Simulation summary

## Sc2ZnO4 (Fd-3m)
DFT-PBEsol results
low-frequency dielectric constant: 16.8

## wurtzite GeC (P63mc)
DFT-PBEsol results
low-frequency dielectric constant: 11.0

## orthorhombic ScInN₂ (Pmmn)
DFT-PBEsol results
low-frequency dielectric constant: 42.0

## monoclinic KTl₂Li₃I₃Br₃ (Cm)
DFT-PBEsol results
low-frequency dielectric constant: 17.1

## matlockite-type BaFI
DFT-PBEsol results
low-frequency dielectric constant: 9.7
measured: static permittivity 8.8

## tetragonal MgZnF₄ (I4₁md)
r2SCAN+D4 results
low-frequency dielectric constant: 6.2

## rhombohedral InAlO₃ (R3c)
DFT-PBEsol results
low-frequency dielectric constant: 13.4

## Ga3AlB2P6 (Cm)
DFT-PBE results
low-frequency dielectric constant: 11.8

## orthorhombic NaLi₅CdBr₈ (Immm)
DFT-PBEsol results
low-frequency dielectric constant: 12.7

## cubic Li₄Zn₄AsP₃ (P4̄3m)
DFT-r2SCAN results
low-frequency dielectric constant: 14.6

## cubic MgZnAl₄S₈ (F4̄3m)
DFT-PBEsol results
low-frequency dielectric constant: 10.8

## SiGe3N4O2 (P1)
DFT-PBEsol results
low-frequency dielectric constant: 7.2

## cubic Cs₄Br₃Cl (Im3̄m)
DFT-PBEsol results
low-frequency dielectric constant: 9.0

## trigonal MgZnSSe (P3m1)
DFT-PBEsol results
low-frequency dielectric constant: 8.4

## rhombohedral Al₂InGaO₆ (R3)
DFT-PBEsol results
low-frequency dielectric constant: 12.9

## cubic Cs₄BrCl₃ (Im3̄m)
DFT-PBEsol results
low-frequency dielectric constant: 8.7

## tetragonal YLuV₂O₈ (I4̄)
DFT-PBE results
low-frequency dielectric constant: 17.5

## TlVO3 (R-3)
DFT-PBEsol results
low-frequency dielectric constant: 7.9

## triclinic Ge₂TiSiN₄O₂ (P1)
DFT-PBEsol results
low-frequency dielectric constant: 8.2

## tetragonal ZrAs₂S₆ (P4₂/m)
DFT-PBE results
remark: doubtful
low-frequency dielectric constant: 14.0

## KO₃Cl phase II (R3m)
DFT-PBEsol results
low-frequency dielectric constant: 5.8
measured: KO3Cl (P21/m): static permittivity 5.1 (298 K, at 2 MHz)

## ScGaO3 (R3c)
DFT-r2SCAN results
low-frequency dielectric constant: 17.0

## orthorhombic Y₃BiO₄S₂ (Amm2)
DFT-PBEsol results
low-frequency dielectric constant: 54.2

## rhombohedral MgZnSi₂O₆ (R3)
DFT-PBE results
low-frequency dielectric constant: 12.1

## ZrTiO4 (Pmc21)
DFT-PBEsol results
low-frequency dielectric constant: 16.6
measured: ZrTiO4 (alpha-PbO2 type, Pbcn): static permittivity 42.4 (ceramic, at 8.3 GHz)

## orthorhombic Li₄Si₂PN₃ (Amm2)
DFT-PBEsol results
low-frequency dielectric constant: 7.6

## cubic beryllium telluride (F4̄3m)
DFT-r2SCAN results
low-frequency dielectric constant: 8.2

## tetragonal Na₄SeS (P4/mmm)
DFT-PBEsol results
low-frequency dielectric constant: 7.0

## ScAlN2 (Pmm2)
DFT-PBEsol results
remark: doubtful
low-frequency dielectric constant: 48.6

## cubic boron nitride (F4̄3m)
DFT-PBE results
low-frequency dielectric constant: 6.9
measured: static permittivity 7.1 (300 K, infrared reflectivity)

## cubic Ti₄NiPt₃Si₄ (P4̄3m)
DFT-PBE results
remark: doubtful
low-frequency dielectric constant: 25.0

## cubic Al₄Sb₃As (P4̄3m)
DFT-PBE results
remark: doubtful
low-frequency dielectric constant: 13.4